Computed values

1. Ag1 Cr1 S4 Zr1 (P2/m, monoclinic): GGA-PBEsol highest spin magnetic moment among all atomic sites 2.746 μB
2. Fe1 Li1 O2 (C2/m, monoclinic): r²SCAN highest spin magnetic moment among all atomic sites 3.965 μB; vs experiment: Fe1 Li1 O2 (tetragonal, I41/amd): ordered moment = 4.5 μB (for Fe, 77 K)
3. CdCl2-type NiCl2 (R-3m, rhombohedral), under biaxial strain of +1% in the (0001) plane: LDA (VWN) highest spin magnetic moment among all atomic sites 1.417 μB; vs experiment: unstrained NiCl2 (R-3m): ordered moment = 2.11 μB (for Ni)
4. Hf2 Si1 V3 (P63/mmc, hexagonal): GGA-PBE highest spin magnetic moment among all atomic sites 0.000 μB
5. Cr2VAs2I2 (C2/m), +2.4% uniaxial strain along [001]: GGA-PBEsol highest spin magnetic moment among all atomic sites 2.945 μB, strain energy per atom 1.438 meV atom⁻¹, uniaxial stress (tension positive) 0.889 GPa
6. Cr1 Eu1 Hf1 K1 O6 (F-43m, cubic): HSE highest spin magnetic moment among all atomic sites 6.572 μB
7. Bi1 Cr1 O5 Sn1 (C2/m, monoclinic): PBE+U highest spin magnetic moment among all atomic sites 1.050 μB
8. Cl3 Cs1 Mn1 (R-3m, rhombohedral): SCAN (remark: not the ground state) highest spin magnetic moment among all atomic sites 4.423 μB
9. MnFeGa2F10 (C2/m), +3% biaxial strain in the (001) plane: r²SCAN highest spin magnetic moment among all atomic sites 4.129 μB
10. Mn1 O4 W1 (P2/c, monoclinic), moments aligned ferromagnetically: PBE0 highest spin magnetic moment among all atomic sites 4.527 μB; vs experiment: Mn1 O4 W1 (P2/c): ordered moment = 4.6 μB (for Mn, at a low temperature, by neutron powder diffraction, on a polycrystal)
11. Ba1 Mn10 O17 Sr2 (R-3m, rhombohedral): PBE+U highest spin magnetic moment among all atomic sites 4.460 μB
12. Co2TiO5 (Cmcm): PBE+U highest spin magnetic moment among all atomic sites 0.000 μB